lanarkite-type lead oxymolybdate, W$_{Mo}$ defect, 16.7% W doping
functional: DFT (PBEsol)
remark: doubtful: the cell isn't fully relaxed
calculated width of the largest electronic gap close to E$_F$: 2.708 eV
calculated gap between the highest occupied and lowest unoccupied levels: 2.708 eV
observed: undoped Pb2MoO5 (C2/m): band gap = 4.25 eV (single crystal, optical absorption edge)

Sr$_4$Zn (space group I4/mmm, tetragonal), Li$_{Zn}$ defect, sublattice concentration 1/5
functional: r2SCAN+SOC
ΔE$_{sub}$: 0.4 eV

NiCu$_2$Zn$_3$ (10$\bar{1}$0) surface (space group P$\bar{3}$m1, trigonal), 3.5 Å thick film
functional: r2SCAN+rVV10
work function: 4.0 eV

RaAs$_2$O$_6$ (space group P$\bar{3}$1m, trigonal)
functional: DFT (PBEsol)
K$_0$: 112 GPa